Simulation summary

When NdPO4 (P21/c) is measured, the static permittivity is 10.3 (ceramic, microwave frequency). We ran BLYP on NdPO4 (space group P21/c) and found that its total (electronic + ionic) dielectric constant is 12.4.

Measurements on KEuGeS4 (P21) find a volume of 25.33 Å³/atom (167 K, diffraction). When KEuGeS4 (space group P21) is calculated with revPBE+D3, the mean atomic volume is 24.8 A^3/atom.